Within DFT-LDA, rock-salt SeY in Fm$\bar{3}$m (+1.2% (001) biaxial strain) is found to have a mean atomic volume of 22.9 Å³/atom. In the lab, unstrained SeY (Fm-3m) shows a volume of 23.76 Å³/atom (diffraction).
Within r²SCAN, Co$_6$Ge$_5$PtZr in P$\bar{6}$m2 (remark: doubtful: it includes the strain energy of another functional's geometry) is found to have a heat of formation of -0.11 eV per atom.
HfS$_3$Sr in Pm$\bar{3}$m was studied in GGA-PBEsol, where its lowest zone-centre optic mode frequency (negative when imaginary) equals -78.55 1/cm and its double refraction (n$_e$ − n$_o$) equals 0.000.
ordered Hf$_{0.5}$Zr$_{0.5}$C in R$\bar{3}$m (-1% (0001) biaxial strain) was studied in GGA-PBEsol, where its mean atomic volume equals 12.3 Å³/atom.
AlGa$_3$N$_2$P$_2$ in P3m1 (-2% (11$\bar{2}$0) biaxial strain) was studied in GGA-PBEsol, where its lattice strain perpendicular to the (11$\bar{2}$0) planes equals 1.697 %.
Co in Fm-3m was studied in GGA-PBE, where its net magnetic moment μ equals 1.69 Bohr magnetons per atom. In the lab, it shows a saturation moment per atom of 1.7 μB (fcc, bulk phase value).
Within PBE+U, Ba$_3$Mn$_5$O$_{15}$Sr$_2$ in P$\bar{3}$m1 is found to have a max. atomic spin moment m$_s$ of 3.100 μB.
AgAsCoO$_4$ in P2$_1$/c was studied in PBE+U, where its net magnetic moment μ equals 0.00 Bohr magnetons per atom.
Within revPBE, In$_3$O$_6$Sc in R3 is found to have a computed band gap E$_g$ of 2.08 eV.
Within GGA-PBEsol, Li$_4$O$_{10}$SiSnTi$_2$ in P$\bar{4}$m2 is found to have a hole eff. mass (directional harmonic avg.) of 1.570 m_0.
Within HSE, Sb$_2$Sn$_2$Te$_5$ in P$\bar{1}$ is found to have a computed band gap E$_g$ of 0.00 eV.
Within GGA-PBEsol, ordered Hf$_{0.25}$Zr$_{0.75}$O$_2$ in P$\bar{4}$2m (-1% (001) biaxial strain) is found to have a mean atomic volume of 10.9 Å³/atom.
Within DFT-LDA, CaMoS2Cl in I-4m2 (+3% uniaxial strain along [100]) is found to have a near-Fermi-level density of states (DOS, window half-width ≈ 0.2 eV) of 0.600 states/eV per atom and a uniaxial stress (tension positive) of 1.922 GPa.
Within HSE, In$_2$SSe$_2$ in P$\bar{3}$m1 (+2% biaxial strain in (0001), no Poisson relaxation) is found to have a computed band gap E$_g$ of 0.79 eV.
CNTaZr in P3m1 (-2.4% uniaxial deformation along [1$\bar{1}$00]) was studied in GGA-PBEsol, where its unit cell dimension a equals 3.012 Å, its unit cell dimension c equals 5.782 Å, its mass density equals 10.72 g cm⁻³, its avg. NN distance r$_{NN}$ equals 2.230 Å, its shortest N–X distance (X in the first shell) equals 2.219 Å and its maximum distance from N to its first-shell neighbors equals 2.323 Å.
Within GGA-PBE, Al$_4$CuIr in P4/mmm is found to have a near-Fermi-level density of states (DOS, window half-width ≈ 0.2 eV) of 0.394 states/eV per atom.
Within GGA-PBE, CrCsLiO$_4$ in F$\bar{4}$3m (-3% (111) biaxial strain) is found to have a lowest zone-centre optic mode frequency (negative when imaginary) of -81.53 1/cm.
AlBiGaO$_6$Sc in R3 was studied in WC, where its computed minimum direct band gap equals 3.091 eV.
chalcopyrite As$_2$CdSi (+4.5% (001) biaxial strain) was studied in r²SCAN, where its mean atomic volume equals 24.6 Å³/atom.
Within GGA-PBEsol, Ga$_2$RuSc$_4$Zn in R$\bar{3}$m (-1.5% uniaxial deformation along [0001]) is found to have a mean atomic volume of 17.3 Å³/atom.
Within DFT-LDA, L10 FeNi in P4/mmm (+1% (110) biaxial strain) is found to have a computed band gap E$_g$ of 0.00 eV.
Within GGA-PBE, O$_2$Si in I$\bar{4}$ is found to have a unit cell dimension a of 8.844 Å, a unit cell dimension c of 5.086 Å, a mass density of 2.006 g cm⁻³, an avg. NN distance r$_{NN}$ of 1.624 Å, a shortest O–X distance (X in the first shell) of 1.622 Å and a maximum distance from O to its first-shell neighbors of 1.628 Å. As measured, O2Si (low-tridymite) has a density of 2.26 g/cm³ (298 K).
Ge$_6$Si$_5$Sn in Pm (+0.8% uniaxial deformation along [100]) was studied in GFN1-xTB (tight binding), where its total energy per atom referenced to zero strain equals 0.447 meV/atom and its uniaxial stress (tension positive) equals 0.758 GPa.
Within GGA-PBEsol, Fe2Co3Ni3 in R-3m is found to have a unit cell dimension a of 3.946 Å, a unit cell dimension c of 19.10 Å, a mass density of 8.987 g cm⁻³ and an avg. NN distance r$_{NN}$ of 2.371 Å.
Within GGA-PBE, NV in P6$_3$/mmc is found to have a near-Fermi-level density of states (DOS, window half-width ≈ 0.4 eV) of 0.491 states/eV per atom.
CdCu3O4 in P3m1 was studied in HSE03, where its computed band gap E$_g$ equals 0.00 eV.
Se$_2$SnZn in R$\bar{3}$m was studied in PBE+SOC, where its near-Fermi-level density of states (DOS, window half-width ≈ 0.2 eV) equals 0.150 states/eV per atom and its average band velocity magnitude at E$_F$ equals 6.088 10⁵ m/s.
Within GGA-PBE, GeSb$_2$SeTe$_3$ in Imm2 is found to have a heat of formation of -0.06 eV per atom.
Within GGA-PBEsol, Hg$_6$O$_7$Si$_2$ in C2/m (+0.5% uniaxial deformation along [010]) is found to have an electron effective mass m* of 0.43 m_0.
Within MACE-MPA-0 (machine-learned potential), Co$_3$Cu$_3$FeMo in P$\bar{4}$m2 is found to have a mean atomic volume of 11.9 Å³/atom.
Bi$_2$LaLi$_3$ in P$\bar{3}$m1 (+1% (0001) biaxial strain) was studied in PBE+D3(BJ) (remark: without LO-TO splitting), where its highest Γ-point phonon frequency equals 371 1/cm.
Within WC, GeSi$_5$W$_3$ in Fmm2 (-2% uniaxial deformation along [001]) is found to have a mean atomic volume of 13.6 Å³/atom.